First-principles data

columbite titania
functional: optB88-vdW
directional harmonic mean hole mass ⟨1/m_h*⟩⁻¹: 1.121 mₑ
observed: TiO2 (anatase, I41/amd): hole mass 0.8 m_e

Zr₂CSn MAX phase, -1.5% biaxial strain in the (0001) plane
functional: PET-OMat-S (machine-learned potential)
average volume per atom: 17.8 Å³/atom

Ru3Cu2NiAl6 (Cmmm), -2.4% uniaxial strain along [010]
functional: GGA-PBEsol
density of electronic states g(E) within roughly 0.4 eV on either side of the Fermi level: 0.313 states/eV per atom
energy relative to the unstrained structure: 6.949 meV per atom
uniaxial normal stress (compression negative): -7.118 GPa

fluorite-type nickel disilicide
functional: GGA-PBE
unit cell dimension a: 5.451 Å
crystal density: 4.712 g/cm3
mean nearest-neighbour distance: 2.360 Å
shortest Ni nearest-neighbor distance: 2.360 Å
observed: a = 5.406 Å (cubic Fm-3m, diffraction), density 4.8 g/cm³ (300 K)

cubic barium titanium oxide, +1.6% biaxial strain in the (001) plane
functional: PET-OMat-S (machine-learned potential)
energy relative to the unstrained structure: 5.997 meV per atom
average in-plane stress (σ_xx + σ_yy)/2 (tensile > 0): 4.441 GPa

HfVN2 (P4/mmm)
functional: SevenNet-0 (machine-learned potential)
remark: not the ground state
incompressibility: 287 GPa

InGa3P4 (R3m)
functional: GGA-PBE
formation enthalpy: -0.35 eV per atom

ordered Hg₀.₂₅Zn₀.₇₅Se₀.₂₅S₀.₂₅Te₀.₅ (Cm, #8)
functional: GGA-PBE
mean bond length between the Hg site and its 4 nearest neighbours: 2.738 Å